Compound	Symmetry	Case	experiment	Method	Remark	Result
sodium lithium bismuth oxide NaLiBi2O6	R32, no. 155	-	-	SevenNet-l3i5+D3(BJ) (machine-learned potential)	-	atomic volume 13 Å³/atom
IrAl3 intermetallic	P6_3/mmc, no. 194	(11-20) surface plane, 10.7 Å film	-	GGA-PBEsol	doubtful: it includes the strain energy of another functional's geometry	specific surface energy 1.4 J/m²
CoNiAl2	P4/mmm	(110) surface, 6.1 Å film	-	GGA-PBEsol	-	net magnetic moment μ 0.0 μ_B/atom
SrLa	P-6m2	(11-20) surface, 11.6 Å film	-	PBE+D3(BJ)	-	WF 2.5 eV
sodium cadmium tin sulfide Na2CdSnS4	I-42m, no. 121	(0 0 1) surface plane, 13.1 Å film	-	PBE+D3(BJ)	doubtful: it includes the strain energy of another functional's geometry	specific surface energy 0.9 J/m²
rocksalt lead monotelluride	Fm-3m, no. 225	neutral lithium interstitial defect, 32-atom cell, Pb-rich	-	MACE-MPA-0 (machine-learned potential)	-	ΔEf -0.8 eV
SnGeSb4Te8	Cm, no. 8	-	-	PET-MAD-S 1.6+D3(BJ) (machine-learned potential)	-	Hill shear modulus 17.19 GPa; Young's modulus E in the Hill approximation 43.63 GPa
NaH	Fm-3m	(001) surface, 21.5 Å film	-	r2SCAN meta-GGA	-	specific surface energy 0.3 J/m²
TaWMo2Se8	Pmm2	-	-	rev-vdW-DF2	doubtful	density of states within about 0.4 eV of the Fermi energy 0.278 states/eV per atom
ordered Sn0.5Ge0.5Se	Pmc2_1, no. 26	2D form, 5 layers	-	DFT-LDA	-	calculated band-gap energy 0.0 eV
Zr2S3O	Pmc2_1, no. 26	-	-	r2SCAN meta-GGA	doubtful: the cell and its end members may not have kept one structure	mixing energy relative to ZrO2 and ZrS2 in the Pnma structure 48.37 meV/atom
baddeleyite-type TaNO	-	(0 1 0) surface plane, 10.1 Å film	-	BLYP	-	valence band maximum below the vacuum level 2.8 eV
Cd6Se5S	P31m	-	-	PET-OMAD-S (machine-learned potential)	-	compression modulus 53 GPa
WGeSi	Cm	Bi substituting for Si (next to 5 Ge and 5 W), 1 in 12	-	GGA-PBEsol	-	substitution energy E_sub 3.6 eV
ordered W0.5Mo0.5Te2	-	substitutional tantalum on the molybdenum site in a sheet, 16.7% Ta	-	GGA-PBE	-	height difference Δz between the highest and lowest atoms 4.228 angstrom; average bond length at the dopant site (8 nearest neighbors) 2.844 angstrom; relative change in area per atom 0.109 %
trigonal lithium metaniobate	-	(11-20) surface plane, 7.7 Å film	bulk LiNbO3 (R3c): band gap 4.0 eV (approximate)	GGA-PBE	-	calculated band-gap energy 2.9 eV
Ga4TeSeS2	P3m1	neutral Te interstitial, 32-atom cell, from the pure elements	-	r2SCAN meta-GGA	doubtful: it includes the strain energy of another functional's geometry	ΔEf 2.5 eV
Ga2AlPAs2	P3m1, no. 156	-	-	SCAN	doubtful: it includes the strain energy of another functional's geometry	heat of formation -0.5 eV/atom
Ge5Si3	P3m1	neutral Si vacancy (site 1 of 3), 32-atom cell, Ge-rich	-	SevenNet-l3i5 (machine-learned potential)	-	ΔEf 1.9 eV
SnPb2CGe2	P3m1	-	-	GGA-PBEsol	-	density of states within about 0.4 eV of the Fermi energy 0.259 states/eV per atom
ordered GaTe0.5Se0.5	P6_3mc, no. 186	-	GaTe0.5Se0.5 (alloy, monoclinic, C2/m): band gap 1.8 eV (nanostructure, photoluminescence)	HSE06@PBE	-	calculated minimum vertical band gap 1.058 eV
MgCuSe2	Pmn21	(100) surface, 4.0 Å film	-	GGA-PBEsol	-	specific surface energy 0.4 J/m²
CdO	Fm-3m	(001) surface, 7.1 Å film	bulk CdO (Fm-3m): optical gap 2.5 eV (direct)	RPBE	-	calculated band-gap energy 0.0 eV
V2RuFe intermetallic	P4/mmm, no. 123	(1 1 0) surface plane, 6.2 Å film	-	GGA-PBEsol	-	net magnetic moment μ 0.0 μ_B/atom